Within r2SCAN meta-GGA, CsCaP in P4/nmm ((001) plane strained biaxially by +0.5%) is found to have a lattice constant a of 5.108 Å, a c-axis length of 8.067 Å, a crystal density of 3.218 g/cm^3, a nearest-neighbor distance averaged over all atoms of 3.157 Å, a minimum distance from P to its nearest neighbors of 2.903 Å and a longest P bond length in the first coordination shell of 2.903 Å. Ag2CdSiSeTe3 in Cm was studied in HSE06 hybrid DFT, where its lattice constant a equals 8.698 Å, its unit-cell edge length b equals 8.819 Å, its c-axis length equals 7.606 Å, its crystal density equals 5.625 g/cm^3, its nearest-neighbor distance averaged over all atoms equals 2.534 Å and its conventional-cell β equals 124.1 °. Within r2SCAN meta-GGA, dizirconium silicide in I4/mcm is found to have a lattice constant a of 6.632 Å, a c-axis length of 5.292 Å, a crystal density of 6.008 g/cm^3 and a nearest-neighbor distance averaged over all atoms of 2.768 Å. In the lab, it shows a = 6.612 Å (tetragonal) and a density of 5.99 g/cm³. distorted 1T-niobium ditelluride was studied in r2SCAN+D3(BJ), where its lattice constant a equals 14.70 Å, its unit-cell edge length b equals 3.668 Å, its c-axis length equals 9.401 Å, its crystal density equals 7.300 g/cm^3, its nearest-neighbor distance averaged over all atoms equals 2.742 Å and its conventional-cell β equals 110.4 °. Experimentally, it has a = 19.39, b = 3.642, c = 9.375 Å (distorted 1T (1T') monoclinic, 300 K, X-ray diffraction, on the paper's own axes) and a density of 7.6 g/cm³. Rh2O3(II)-type gallium(III) oxide (ε_[001] = +1%, uniaxial) was studied in HSE06 hybrid DFT, where its lattice constant a equals 7.314 Å, its unit-cell edge length b equals 4.987 Å, its c-axis length equals 5.156 Å, its crystal density equals 6.619 g/cm^3, its nearest-neighbor distance averaged over all atoms equals 1.938 Å and its minimum distance from O to its nearest neighbors equals 1.937 Å. In the lab, unstrained Ga2O3 (alpha, R-3c) shows a density of 6.44 g/cm³. Hf2Rh6C in Fm-3m was studied in r2SCAN meta-GGA, where its lattice constant a equals 7.972 Å, its crystal density equals 12.93 g/cm^3 and its nearest-neighbor distance averaged over all atoms equals 2.200 Å. Within r2SCAN meta-GGA, Mg8In in I4/mmm is found to have a lattice constant a of 9.480 Å, a c-axis length of 4.483 Å, a crystal density of 2.549 g/cm^3 and a nearest-neighbor distance averaged over all atoms of 3.143 Å. Within r2SCAN meta-GGA, InGaAlP3 in Cc is found to have a lattice constant a of 6.864 Å, a unit-cell edge length b of 11.90 Å, a c-axis length of 6.861 Å, a crystal density of 3.825 g/cm^3, a nearest-neighbor distance averaged over all atoms of 2.391 Å and a conventional-cell β of 109.4 °.